Computed values

We ran HSE03 on He$_{i}^{×}$ in Cr$_3$N [P312, trigonal] (24-atom simulation cell) and found that its DOS within ~0.4 eV of E$_F$ is 0.572 states/eV per atom.
We ran r2SCAN+D3(BJ) on VSn$_3$Se$_8$ [P$\bar{3}$m1, trigonal] and found that its heat of formation is -0.5 eV atom⁻¹.
When a (110)-oriented surface of Hf$_3$MnIr$_2$ [P4/mmm, tetragonal] (6.9-Å-thick slab) is calculated with HSE03, the net magnetization is 0.5 μ_B/atom.
When Mn3Pt12Sn [P4/mmm] is calculated with r²SCAN, the DOS within ~0.4 eV of E$_F$ is 0.628 states/eV per atom, the spin polarization near E$_F$ is 17.88 % and the largest atomic spin magnetic moment is 4.038 Bohr magnetons.
When Be$_{Zn}^{×}$ in MgBeZnTe$_3$ [P3m1, trigonal] (24-atom simulation cell) is calculated with HSE06, the calculated largest energy gap near the Fermi level is 2.789 eV and the calculated ε(lowest unoccupied) − ε(highest occupied) is 2.789 eV.
We ran r2SCAN+rVV10 on InAsO$_4$ [I4$_1$/amd, tetragonal] and found that its conduction-band effective mass is 0.25 mₑ.
We ran GAM on W$_{Ta}^{×}$ (site 2 of 2) in Ta$_2$WMoN$_4$ [P3m1, trigonal] (32-atom simulation cell) (remark: doubtful: the cells may differ in a second way, such as a distortion that only some of them made, so their differences needn't come from the stated change) and found that its DOS within ~0.4 eV of E$_F$ is 0.303 states/eV per atom.
We ran r2SCAN+D3(BJ) on Cl substituting for S (site 1 of 2) in ZrS2 [P63mc] (1 in 16) and found that its lattice parameter a is 3.664 Å, its c-axis lattice parameter is 11.85 Å, its doped-site bond distance d$_{avg}$, averaged over the 3 nearest neighbours is 2.682 Å and its volume change per atom is -0.236 %.
When a (11$\bar{2}$0)-oriented surface of ZrAgAl [P6$_3$/mmc, hexagonal] (9.1-Å-thick slab) is calculated with HSE06 (remark: doubtful: it includes the strain energy of another functional's geometry), the specific surface energy is 1.6 J/m^2.
When N$_{i}^{×}$ in Y$_3$O [P6$_3$22, hexagonal] (supercell size: 24 atoms, chemical potential limit: Y-rich) is calculated with HSE06 (remark: doubtful: it includes the strain energy of another functional's geometry), the formation enthalpy is -3.2 eV.
We ran N12 on Bi substituting for Te in Cu3TaTe4 [P-43m] (1 in 16) (remark: doubtful: it includes the strain energy of another functional's geometry) and found that its energy of substitution is 1.9 eV.
When v$_{Ni}^{×}$ (site 4 of 4) in RhCoNi$_4$Al$_6$ [Pmm2, orthorhombic] (24-atom simulation cell) is calculated with r2SCAN+rVV10 (remark: doubtful), the total spin moment m$_s$ of the cell is 2.227 Bohr magnetons.
When v$_{U}^{×}$ in fluorite UO$_2$ (24-atom simulation cell) is calculated with r²SCAN (remark: doubtful), the DOS within ~0.4 eV of E$_F$ is 0.470 states/eV per atom and the spin polarization near E$_F$ is 99.58 %.
We ran GGA-PBEsol on a (10$\bar{1}$0)-oriented surface of Ca$_2$Pd$_6$Ge$_3$ [P$\bar{6}$2m, hexagonal] (18.9-Å-thick slab) and found that its E$_{vac}$ − E$_F$ is 3.7 eV.
When a slab cut parallel to the (100) plane of BaCuSF (~8 Å thick, outermost F replaced by Br) is calculated with HLE17, the E$_{vac}$ − E$_{CBM}$ is 3.7 eV.
When MgYPt$_2$ [P4/mmm, tetragonal] is calculated with BLYP (remark: doubtful), the avg. Fermi velocity v$_F$ is 6.403 10⁵ m/s.
We ran HSE06 on Ti$_{V}$ in V$_2$CdCl$_6$ [C2/m, monoclinic] (on 1 of 6 sublattice sites) (remark: not the ground state) and found that its calculated largest energy gap near the Fermi level is 2.412 eV, its calculated ε(lowest unoccupied) − ε(highest occupied) is 2.412 eV, its total spin moment m$_s$ of the cell is 17 Bohr magnetons and its largest atomic spin magnetic moment is 2.645 Bohr magnetons.
When v$_{Se}^{×}$ (next to 2 Cd and 2 Zn) in MgCdZn$_2$Se$_4$ [Pmm2, orthorhombic] (32-atom simulation cell) is calculated with GGA-PBEsol, the calculated largest energy gap near the Fermi level is 1.407 eV and the calculated ε(lowest unoccupied) − ε(highest occupied) is 1.407 eV.
When CdZn$_2$SSe$_2$ [Cm, monoclinic] is calculated with GGA-PBEsol, the atomic volume is 23 Å^3/atom.
In experiments on SrSnO3 (Pnma), the ionisation energy is 7.923 eV (film, 11 nm, in situ UPS). When a (110)-oriented surface of SrSnO$_3$ [Cmcm, orthorhombic] (12.2-Å-thick slab) is calculated with HISS, the ionisation energy is 6.3 eV.
We ran N12 on v$_{Se}^{×}$ (next to 4 Mg) in BaMg$_2$MnSe$_4$ [P2$_1$/m, monoclinic] (32-atom supercell, elemental reference states) (remark: doubtful: it includes the strain energy of another functional's geometry) and found that its formation enthalpy is 3.1 eV.
When the (001) surface of LiRuO3 [P21/m] (21.3 Å film) is calculated with r²SCAN, the specific surface energy is 0.9 J/m^2.
When Fe$_2$Rh$_5$AuAl$_4$ [I4/mmm, tetragonal] is calculated with PBEsol+DMFT, the highest long-lived on-site d-electron moment in the paramagnetic (PM) phase is 2.843 Bohr magnetons and the maximum equal-time d-shell moment is 2.996 Bohr magnetons.
We ran GGA-PBEsol on a slab cut parallel to the (100) plane of PdPb$_2$ (film thickness ~14 Å) (remark: doubtful) and found that its DOS within ~0.2 eV of E$_F$ is 0.559 states/eV per atom.